DFT results

When monoclinic PbRh₁₀Sn (space group C2/m) (uniaxially strained by +2% along [100]) is calculated with PET-OMat-S (machine-learned potential) (remark: without LO-TO splitting), the highest zone-center phonon frequency is 211 cm⁻¹. We ran PBEsol on tetragonal Sb₂SiZn (space group I4̄2d) (+0.5% biaxial strain parallel to (100)) (remark: without LO-TO splitting) and found that its highest zone-center phonon frequency is 335 cm⁻¹. When c-boron phosphide (uniaxially strained by -1% along [110]) is calculated with r2SCAN (remark: without LO-TO splitting), the highest zone-center phonon frequency is 831 cm⁻¹. As measured, unstrained BP (zinc blende, F-43m) has a highest zone-centre phonon of 794 cm⁻¹ (300 K, Raman scattering). We ran r2SCAN on rhombohedral magnesium sulfide (space group R3m) (remark: without LO-TO splitting) and found that its highest zone-center phonon frequency is 380 cm⁻¹. As measured, MgS (Fm-3m) has a highest zone-centre phonon of 240 cm⁻¹ (infrared spectroscopy).